{"compound": "KPO2F2", "space_group": "Pnma", "method": "r²SCAN", "calculated VBM–CBM gap [eV]": 6.23}
{"compound": "AuAsO4", "space_group": "C2/c", "method": "HSE06", "calculated VBM–CBM gap [eV]": 3.72}
{"compound": "NaGe2N3", "space_group": "Cmc21", "method": "HSE06", "calculated VBM–CBM gap [eV]": 4.01}
{"compound": "Cu2GeTeS2", "space_group": "Cc", "method": "r²SCAN", "calculated VBM–CBM gap [eV]": 0.50}
{"compound": "CaSn4Te5", "space_group": "R-3m", "method": "HSE06", "calculated VBM–CBM gap [eV]": 0.57}
{"compound": "Sr4Zr3O10", "space_group": "I4/mmm", "method": "r²SCAN", "calculated VBM–CBM gap [eV]": 3.82}
{"compound": "zinc metasilicate ilmenite", "method": "HSE06", "calculated VBM–CBM gap [eV]": 5.96}
{"compound": "Ba4Sr2Y3Sb3O18", "space_group": "P1", "method": "r²SCAN", "calculated VBM–CBM gap [eV]": 4.68}
{"compound": "ScAlCO", "space_group": "P63mc", "method": "r²SCAN", "calculated VBM–CBM gap [eV]": 1.51}
{"compound": "Mg2CdO3", "space_group": "P-3m1", "method": "HSE06", "calculated VBM–CBM gap [eV]": 3.65}
{"compound": "HfVGe", "space_group": "I4/mmm", "method": "PBEsol", "calculated VBM–CBM gap [eV]": 0.00}
{"compound": "Cu2B2Se3S", "space_group": "C2", "method": "DD-r²SCANH with spin-orbit coupling", "calculated VBM–CBM gap [eV]": 2.36}
{"compound": "Tl3HoS3", "space_group": "P21/m", "method": "HSE06", "remark": "4f levels left out", "calculated VBM–CBM gap [eV]": 1.48}
{"compound": "Cd2MnTe3", "space_group": "I-4m2", "method": "HSE06", "calculated VBM–CBM gap [eV]": 2.15}
{"compound": "CuNbO3", "space_group": "C2/m", "method": "r²SCANh", "calculated VBM–CBM gap [eV]": 2.00, "observed": "band gap = 1.89 eV (powder, diffuse reflectance)"}
{"compound": "K6Si2OS6", "space_group": "P21/c", "method": "HSE06", "calculated VBM–CBM gap [eV]": 4.33}